Simulation summary

Ti2VSnC2Sb [P3m1] / r2SCAN / formation energy per atom: -0.55 eV/atom
tantalum nitride Ta3N5 [Cmcm] / r2SCAN / formation energy per atom: -1.27 eV/atom [observed: formation enthalpy = -849.8 kJ/mol (powder, high-temperature oxide melt drop solution calorimetry)]